Formula & Space group & System & expt. & Method & Result \\
\hline
trigonal NbWCN & P3m1 & - & - & GGA-PBEsol & a 2.916 Å; lattice parameter c 5.715 Å; calculated density 11.95 g cm⁻³; mean nearest-neighbour distance 2.185 Å \\
C54 TiSi2 & Fddd & - & a = 4.8, b = 8.268, c = 8.552 Å (diffraction, on the paper's own axes), density 4 g/cm³ (300 K) & GGA-PBEsol & a 4.758 Å; unit cell dimension b 8.177 Å; lattice parameter c 8.507 Å; calculated density 4.176 g cm⁻³; mean nearest-neighbour distance 2.524 Å; minimum first-shell coordination distance d$_{min}$ of Ti 2.537 Å \\
rhombohedral TiSiC$_2$ & R3m & -1% [1$\bar{1}$00] uniaxial strain & - & GGA-PBEsol & a 3.147 Å; lattice parameter c 16.02 Å; calculated density 3.603 g cm⁻³; mean nearest-neighbour distance 1.922 Å; minimum first-shell coordination distance d$_{min}$ of Si 1.900 Å; maximum distance from Si to its first-shell neighbors 1.915 Å \\
B2 MgLa & Pm$\bar{3}$m & - & a = 3.97 Å (CsCl type) & GGA-PBEsol & a 3.909 Å; calculated density 4.538 g cm⁻³; mean nearest-neighbour distance 3.385 Å; minimum first-shell coordination distance d$_{min}$ of La 3.385 Å; maximum distance from La to its first-shell neighbors 3.385 Å \\
face-centered tetragonal indium & - & +1% isotropic strain within the (110) plane & unstrained In (A6, I4/mmm): a = 3.25, c = 4.95 Å (body-centred tetragonal cell); unstrained In (tetragonal, I4/mmm): density 7.286 g/cm³ (calculated from X-ray cell) & GGA-PBEsol & a 3.355 Å; lattice parameter c 4.536 Å; calculated density 7.471 g cm⁻³; mean nearest-neighbour distance 3.254 Å; minimum first-shell coordination distance d$_{min}$ of In 3.254 Å; maximum distance from In to its first-shell neighbors 3.355 Å \\
kotulskite (palladium monotelluride) & - & -0.75% isotropic strain within the (0001) plane & unstrained PdTe (NiAs type, P63/mmc): a = 4.14 Å; unstrained PdTe (kotulskite, nickeline type, P63/mmc): density 9.18 g/cm³ & GGA-PBEsol & a 4.128 Å; lattice parameter c 5.657 Å; calculated density 9.310 g cm⁻³; mean nearest-neighbour distance 2.771 Å; minimum first-shell coordination distance d$_{min}$ of Te 2.771 Å; maximum distance from Te to its first-shell neighbors 2.771 Å \\
hexagonal lithium gallium germanide (LiGaGe) & P6$_3$mc & - & a = 4.175, c = 6.783 Å (X-ray diffraction), density 4.84 g/cm³ (hexagonal, from lattice constants) & GGA-PBEsol & a 4.172 Å; lattice parameter c 6.733 Å; calculated density 4.886 g cm⁻³; mean nearest-neighbour distance 2.591 Å \\
rhombohedral potassium zinc phosphide (K$_4$ZnP$_2$) & R$\bar{3}$m & - & a = 5.664, c = 26.101 Å (diffraction) & GGA-PBEsol & a 5.580 Å; lattice parameter c 25.93 Å; calculated density 2.021 g cm⁻³; mean nearest-neighbour distance 2.811 Å \\
TaNbC2 & P-3m1 & - & - & GGA-PBEsol & a 3.111 Å; lattice parameter c 5.521 Å; calculated density 10.69 g cm⁻³; mean nearest-neighbour distance 2.258 Å \\
cubic barium fluoride & - & at 4 GPa & BaF2 (Fm-3m): density 4.89 g/cm³ (undoped); BaF2 (fluorite type, Fm-3m) at ambient pressure: a = 6.2 Å & GGA-PBEsol & a 6.018 Å; calculated density 5.343 g cm⁻³; mean nearest-neighbour distance 2.606 Å; minimum first-shell coordination distance d$_{min}$ of Ba 2.606 Å; maximum distance from Ba to its first-shell neighbors 2.606 Å; volumetric change -5.410 % \\
trigonal calcium zinc antimonide (CaZn$_2$Sb$_2$) & P$\bar{3}$m1 & +1% isotropic strain within the (0001) plane & unstrained CaZn2Sb2 (trigonal CaAl2Si2 type, P-3m1): a = 4.434, c = 7.449 Å (173 K, single crystal x-ray diffraction) & r2SCAN meta-GGA & a 4.485 Å; lattice parameter c 7.412 Å; calculated density 5.328 g cm⁻³; mean nearest-neighbour distance 2.811 Å; minimum first-shell coordination distance d$_{min}$ of Zn 2.708 Å; maximum distance from Zn to its first-shell neighbors 2.781 Å \\
defect chalcopyrite cadmium thiogallate & I$\bar{4}$ & - & a = 5.577, c = 10.08 Å (defect chalcopyrite, 298 K), density 4.03 g/cm³ (defect chalcopyrite) & GGA-PBEsol & a 5.517 Å; lattice parameter c 10.18 Å; calculated density 4.073 g cm⁻³; mean nearest-neighbour distance 2.319 Å \\
Al & Fm-3m & at 9 GPa & Al (Fm-3m) at ambient pressure: density 2.69 g/cm³ (298 K, pure); Al (fcc, Fm-3m) at ambient pressure: a = 4.04 Å (298 K) & GGA-PBEsol & a 3.897 Å; calculated density 3.028 g cm⁻³; mean nearest-neighbour distance 2.756 Å; minimum first-shell coordination distance d$_{min}$ of Al 2.756 Å; maximum distance from Al to its first-shell neighbors 2.756 Å; volumetric change -8.500 % \\
beta-Sn & I41/amd & +1.6% biaxial strain in the (001) plane & unstrained Sn (white (β), I41/amd): density 7.28 g/cm³ (298 K); unstrained Sn (β (tetragonal), I41/amd): a = 5.832, c = 3.182 Å & GGA-PBEsol & a 5.911 Å; lattice parameter c 3.124 Å; calculated density 7.224 g cm⁻³; mean nearest-neighbour distance 3.057 Å; minimum first-shell coordination distance d$_{min}$ of Sn 3.057 Å; maximum distance from Sn to its first-shell neighbors 3.124 Å \\
tetragonal ordered Ge$_{0.25}$Si$_{0.75}$ & P$\bar{4}$m2 & +1.2% isotropic strain within the (110) plane & - & r2SCAN meta-GGA & a 3.891 Å; lattice parameter c 5.552 Å; calculated density 3.100 g cm⁻³; mean nearest-neighbour distance 2.382 Å; minimum first-shell coordination distance d$_{min}$ of Ge 2.406 Å; maximum distance from Ge to its first-shell neighbors 2.406 Å \\
ScGaAl2N4 & P4mm & - & - & GGA-PBEsol & a 3.001 Å; lattice parameter c 8.356 Å; calculated density 4.958 g cm⁻³; mean nearest-neighbour distance 2.014 Å; minimum first-shell coordination distance d$_{min}$ of Sc 2.123 Å; maximum distance from Sc to its first-shell neighbors 2.227 Å \\
B3 magnesium telluride & - & - & a = 6.42 Å (zincblende); MgTe (wurtzite, P63mc): density 3.86 g/cm³ (calculated (X-ray) density) & GGA-PBEsol & a 6.441 Å; calculated density 3.776 g cm⁻³; mean nearest-neighbour distance 2.789 Å; average nearest-neighbor distance around Mg (CN = 4) 2.789 Å \\
gallium arsenide & - & - & a = 5.65 Å (300 K), density 5.32 g/cm³ (semi-insulating) & GGA-PBEsol & a 5.661 Å; calculated density 5.295 g cm⁻³; mean nearest-neighbour distance 2.451 Å; minimum first-shell coordination distance d$_{min}$ of Ga 2.451 Å; maximum distance from Ga to its first-shell neighbors 2.451 Å \\
tetragonal gallium aluminum antimonide (Ga$_2$AlSb$_3$) & I$\bar{4}$m2 & - & - & GGA-PBEsol & a 4.344 Å; lattice parameter c 18.34 Å; calculated density 5.102 g cm⁻³; mean nearest-neighbour distance 2.653 Å \\
cubic vanadium cobalt silicide (VCoSi) & F$\bar{4}$3m & - & - & GGA-PBEsol & a 5.375 Å; calculated density 5.901 g cm⁻³; mean nearest-neighbour distance 2.327 Å \\
tetragonal titanium hydride & - & - & a = 4.44 Å (ε, face-centred tetragonal, face-centred tetragonal cell, cathodically formed hydride layer), density 3.91 g/cm³ (face-centred tetragonal) & GGA-PBEsol & a 3.176 Å; lattice parameter c 4.139 Å; calculated density 3.967 g cm⁻³; mean nearest-neighbour distance 1.895 Å; minimum first-shell coordination distance d$_{min}$ of H 1.895 Å; maximum distance from H to its first-shell neighbors 2.246 Å \\
tetragonal strontium palladium arsenide (SrPd$_2$As$_2$) & I4/mmm & - & a = 4.376, c = 10.167 Å (ThCr2Si2-type, collapsed tetragonal, powder XRD) & r2SCAN meta-GGA & a 4.396 Å; lattice parameter c 10.32 Å; calculated density 7.501 g cm⁻³; mean nearest-neighbour distance 2.716 Å \\
α-germanium telluride & R3m & -2% isotropic strain within the (0001) plane & unstrained GeTe (R3m): density 6.14 g/cm³; unstrained GeTe (rhombohedral, R3m): a = 4.156, c = 10.663 Å (hexagonal axes) & r2SCAN meta-GGA & a 4.103 Å; lattice parameter c 11.32 Å; calculated density 6.042 g cm⁻³; mean nearest-neighbour distance 2.786 Å; minimum first-shell coordination distance d$_{min}$ of Te 2.786 Å; maximum distance from Te to its first-shell neighbors 3.307 Å \\
zincblende zinc oxide & - & -2% isotropic strain within the (111) plane & unstrained ZnO (zinc blende, F-43m): a = 4.463 Å; unstrained ZnO (zincite, P63mc): density 5.66 g/cm³ (293 K) & GGA-PBEsol & a 4.519 Å; calculated density 5.864 g cm⁻³; mean nearest-neighbour distance 1.956 Å; minimum first-shell coordination distance d$_{min}$ of O 1.956 Å; maximum distance from O to its first-shell neighbors 1.958 Å; perpendicular strain ε$_⊥$ along the (111) normal 1.834 % \\
cubic cesium tellurium iodide & Fm$\bar{3}$m & at 0.5 GPa & Cs2TeI6 (K2PtCl6 type, Fm-3m) at ambient pressure: density 4.83 g/cm³ (calculated from X-ray cell, X-ray powder diffraction); Cs2TeI6 (cubic, Fm-3m) at ambient pressure: a = 11.72 Å & r2SCAN meta-GGA & a 11.74 Å; calculated density 4.745 g cm⁻³; mean nearest-neighbour distance 3.215 Å; minimum first-shell coordination distance d$_{min}$ of Te 2.948 Å; maximum distance from Te to its first-shell neighbors 2.948 Å; volumetric change -3.979 % \\
trigonal ordered Sn$_{0.25}$Si$_{0.75}$ & P3m1 & -2.4% isotropic strain within the (0001) plane & - & r2SCAN meta-GGA & a 3.928 Å; lattice parameter c 6.745 Å; calculated density 3.739 g cm⁻³; mean nearest-neighbour distance 2.398 Å; minimum first-shell coordination distance d$_{min}$ of Sn 2.499 Å; maximum distance from Sn to its first-shell neighbors 2.596 Å \\
tetragonal B$_2$NAs & P$\bar{4}$m2 & - & - & r2SCAN meta-GGA & a 2.991 Å; lattice parameter c 4.280 Å; calculated density 4.795 g cm⁻³; mean nearest-neighbour distance 1.783 Å; minimum first-shell coordination distance d$_{min}$ of As 1.976 Å; maximum distance from As to its first-shell neighbors 1.976 Å \\
wurtzite ZnS & P63mc & +1.5% biaxial strain in the (0001) plane & unstrained ZnS (wurtzite 2H, P63mc): density 4.09 g/cm³ (X-ray density); unstrained ZnS (wurtzite, P63mc): a = 3.81, c = 6.23 Å & GGA-PBEsol & a 3.835 Å; lattice parameter c 6.144 Å; calculated density 4.135 g cm⁻³; mean nearest-neighbour distance 2.327 Å; minimum first-shell coordination distance d$_{min}$ of Zn 2.327 Å; maximum distance from Zn to its first-shell neighbors 2.336 Å \\
A15 Nb$_3$Ga & - & - & a = 5.176 Å (A15) & GGA-PBEsol & a 5.122 Å; calculated density 8.614 g cm⁻³; mean nearest-neighbour distance 2.636 Å \\
trigonal ordered Ga$_{0.5}$Al$_{0.5}$N & P3m1 & - & - & GGA-PBEsol & a 3.148 Å; lattice parameter c 5.100 Å; calculated density 4.731 g cm⁻³; mean nearest-neighbour distance 1.910 Å \\
β-nickel monoaluminide & - & at 5 GPa & NiAl (B2, Pm-3m) at ambient pressure: a = 2.881 Å; NiAl (Pm-3m) at ambient pressure: density 5.9 g/cm³ (298 K) & GGA-PBEsol & a 2.836 Å; calculated density 6.240 g cm⁻³; mean nearest-neighbour distance 2.456 Å; minimum first-shell coordination distance d$_{min}$ of Al 2.456 Å; maximum distance from Al to its first-shell neighbors 2.456 Å; volumetric change -2.814 % \\
hexagonal scandium gold germanide (ScAuGe) & P6$_3$mc & +0.5% isotropic strain within the (0001) plane & unstrained ScAuGe (P63mc): a = 4.308 Å (Guinier powder X-ray diffraction) & GGA-PBEsol & a 4.332 Å; lattice parameter c 6.760 Å; calculated density 9.509 g cm⁻³; mean nearest-neighbour distance 2.669 Å; minimum first-shell coordination distance d$_{min}$ of Sc 2.833 Å; maximum distance from Sc to its first-shell neighbors 3.380 Å \\